{"formula": "cubic Cu₂AlSi", "sg": "No. 225", "xc": "DFT (LDA)", "remark": "doubtful", "D(E) averaged from about 0.2 eV below to about 0.2 eV above E_F [states/eV per atom]": 0.491, "⟨v_F⟩ [10⁵ m/s]": 8.898}
{"formula": "KTaF6", "sg": "R-3", "xc": "DFT-PBEsol", "G_VRH [GPa]": 5.38, "Hill Young's modulus E_H [GPa]": 14.38, "second-order elastic constant C11 [GPa]": 22.17, "second-order elastic constant C12 [GPa]": 8.07, "second-order elastic constant C13 [GPa]": 13.48}
{"formula": "trigonal ZrVBr₆", "sg": "No. 162", "xc": "revTPSS", "remark": "doubtful: it includes the strain energy of another functional's geometry", "ΔH_f [eV per atom]": -1.33}
{"formula": "CdSnGeO4", "sg": "Pmc21", "xc": "r2SCAN+rVV10", "ΔH_f [eV per atom]": -1.47}
{"formula": "monoclinic In₂Si₂O₇", "sg": "No. 12", "case": "uniaxial [010] strain of -2.4%", "xc": "r2SCANh", "theoretical minimum vertical band gap [eV]": 4.655}
{"formula": "monoclinic KRbLaYTe₄", "sg": "No. 10", "xc": "DFT (r2SCAN)", "directionally averaged hole effective mass (harmonic mean) [m₀]": 0.448, "maximum phonon frequency at Γ (simulation cell) [cm^-1]": 163.4, "alloy formation enthalpy from the P2/m parent compounds Rb₂LaYTe₄ and K₂LaYTe₄ [meV/atom]": 7.156}
{"formula": "Rb2Na2HfTe4", "sg": "C222", "xc": "r2SCAN+D3(BJ)", "relative permittivity ε_r (electronic contribution, averaged over directions)": 3.956, "orientationally averaged refractive index in the long-wavelength limit": 1.989}
{"formula": "trigonal BaMgAu₂Zn₂", "sg": "No. 164", "case": "at the lattice parameters of BaMgAu₂Al₂", "xc": "MGGAC", "D(E) averaged from about 0.2 eV below to about 0.2 eV above E_F [states/eV per atom]": 0.524}
{"formula": "tetragonal XeBr₂", "sg": "No. 139", "xc": "rVV10", "remark": "without LO-TO splitting", "ω_max(Γ) [cm^-1]": 261}
{"formula": "rhombohedral KB₂NbO₆", "sg": "No. 148", "xc": "DFT-PBEsol", "static ε_r": 12.3}
{"formula": "wurtzite CdS", "sg": "P63mc", "case": "-1.5% uniaxial strain along [1-100]", "xc": "DFT (LDA)", "remark": "without LO-TO splitting", "ω_max(Γ) [cm^-1]": 314, "experimental value": "CdS (F-43m): highest zone-centre phonon 246 cm⁻¹ (film, 4.1 nm, 100 K, in situ resonant Raman)"}
{"formula": "tetragonal HfCo₂Au", "sg": "No. 123", "xc": "BEEF-vdW", "D(E) averaged from about 0.2 eV below to about 0.2 eV above E_F [states/eV per atom]": 0.537, "⟨v_F⟩ [10⁵ m/s]": 2.467, "near-E_F spin polarization [%]": -88.57, "G_VRH [GPa]": 96.48, "Hill Young's modulus E_H [GPa]": 244.4, "second-order elastic constant C11 [GPa]": 283.6}